DFT results

HSE06 predicts that the BiSeI (010) surface (space group No. 62) (6.3 Å film) has an E_vac − E_CBM of 3.94 eV. In experiments on BiSeI (Pnma), the electron affinity is 4.1 eV (film, UPS ionisation energy minus the measured optical gap).
r2SCAN+rVV10 gives an atomically thin sheet of lead bromide (PbBr2) (space group No. 166) (2 layers) an E_vac − E_CBM of 4.17 eV.
rSCAN predicts that an atomically thin sheet of tungsten molybdenum sulfide (WMoS4) (under +1% of biaxial strain in its plane) has an E_vac − E_CBM of 4.33 eV.
r2SCAN gives antimony at the sulfur position (3-fold site) in a sheet of bismuth sulfide (Bi2S3) (1 in 18) (remark: doubtful) an E_vac − E_CBM of 4.88 eV.
WC gives the Al2CTe (11-20) surface (space group No. 160) (5.4 Å film) an E_vac − E_CBM of 4.16 eV.
LDA predicts that the (11-20) surface of PbCdSSe (space group R3m) (6.1 Å film) has an E_vac − E_CBM of 3.83 eV.
PBE+D3(BJ) predicts that the wurtzite CuCl (11-20) surface (7.7 Å film) has an E_vac − E_CBM of 3.05 eV.
PBEsol+U gives the Zn2SeTe (11-20) surface (space group No. 156) (6.2 Å film) an E_vac − E_CBM of 3.47 eV.
LDA predicts that a sheet of BiSbSeTe2 (space group C2/m) (1 layer) has an E_vac − E_CBM of 4.69 eV.
r2SCAN predicts that a sheet of InGa2Al3Te6 (remark: doubtful) has an E_vac − E_CBM of 3.23 eV.
PBE+D2 gives an atomically thin sheet of MoSeTe (space group No. 164) (4 layers) an E_vac − E_CBM of 3.69 eV.
PBE predicts that the (11-20) surface of HgZnS2 (space group P3m1) (7.9 Å film) has an E_vac − E_CBM of 4.32 eV.
r2SCAN predicts that the InGaAsSb (11-20) surface (space group No. 160) (6.6 Å film) has an E_vac − E_CBM of 4.62 eV.
rev-vdW-DF2 gives an atomically thin sheet of AgNO2 (space group No. 44) (2 layers) an E_vac − E_CBM of 5.72 eV.
HSE06 gives the Al5P2As3 (100) surface (space group No. 119) (7.9 Å film) an E_vac − E_CBM of 4.03 eV.
PBEsol predicts that an atomically thin sheet of indium sulfide (InS) has an E_vac − E_CBM of 4.52 eV.
PBEsol predicts that the CuPt-ordered In2AsSb (11-20) surface (11.1 Å film) has an E_vac − E_CBM of 4.24 eV.
r2SCAN predicts that the (001) surface of α-PbO2-type SnO2 (space group Pbcn) (5.3 Å film) has an E_vac − E_CBM of 6.20 eV. Experiment gives SnO2 (P42/mnm) an electron affinity of 4.8 eV.
PBE gives the (11-20) surface of CaAl2PbSi (space group P3m1) (6.5 Å film) an E_vac − E_CBM of 3.88 eV.
PBE gives the BiCuSeO (100) surface (space group No. 129) (4.0 Å film) an E_vac − E_CBM of 3.49 eV.
PBEsol+D3 gives the (010) surface of Ga2AlPAs2 (space group Imm2) (17.8 Å film) an E_vac − E_CBM of 4.35 eV.
vdW-DF-cx predicts that the (11-20) surface of Ga2NP (space group R3m) (3.5 Å film) has an E_vac − E_CBM of 3.12 eV.
r2SCAN predicts that the wurtzite MgO (10-10) surface (space group No. 186) (11.4 Å film) has an E_vac − E_CBM of 2.18 eV. Measurements on MgO (rocksalt, Fm-3m) find an electron affinity of 0.85 eV (300 K).
PBE+D3(BJ) gives a sheet of ZrSSe (space group R3m) (2 layers) (remark: doubtful) an E_vac − E_CBM of 5.59 eV.